First-principles data

crystal & space group & case & functional & volume [Å^3/atom] & measured \\
\hline
PdKF₄ & P2₁/c, No. 14 & - & r2SCAN & 14.9 & - \\
AlCuP₂Se₆ & R3, No. 146 & - & r²SCAN+rVV10 & 23.0 & - \\
YCsTe₂ & R3̄m, No. 166 & - & r2SCAN & 39.8 & - \\
LiAlRe2O8 & Cmmm & - & r2SCAN & 10.2 & - \\
GaNi₃NaO₅ & P2₁/m, No. 11 & - & r2SCAN & 9.6 & - \\
WSb₂O₆ & Fmm2, No. 42 & - & optB86b-vdW & 13.9 & WSb2O6 (P-1): volume = 14.04 Å³/atom (295 K, diffraction) \\
CoMnFe4O8 & C2/m & - & r²SCAN+U & 10.8 & - \\
U₃ScSb₂Te₃ & P6₃/mcm, No. 193 & - & r²SCAN+rVV10 & 27.2 & - \\
ordered Zr₀.₂Ti₀.₈Be & P4/mmm, No. 123 & - & r2SCAN & 13.2 & - \\
CrMnS₂ & P2, No. 3 & - & r2SCAN & 16.4 & - \\
Cu₁₀Gd₂P₇ & P3̄m1, No. 164 & - & r2SCAN & 15.4 & - \\
PbInBa & P6₃/mmc, No. 194 & - & r2SCAN & 35.9 & - \\
Na2S & P-62m & - & r²SCAN+rVV10 & 20.7 & Na2S (Fm-3m): volume = 23.39 Å³/atom (diffraction) \\
LaB3O6 & C2/c & no spin & PBE & 10.8 & LaB3O6 (C2/c): volume = 10.60 Å³/atom (diffraction) \\
TiRb₂Br₄F₂ & I4/mmm, No. 139 & - & r²SCAN+rVV10 & 28.2 & - \\
BePO₂F₃ & I2₁2₁2₁, No. 24 & - & r2SCAN & 16.4 & - \\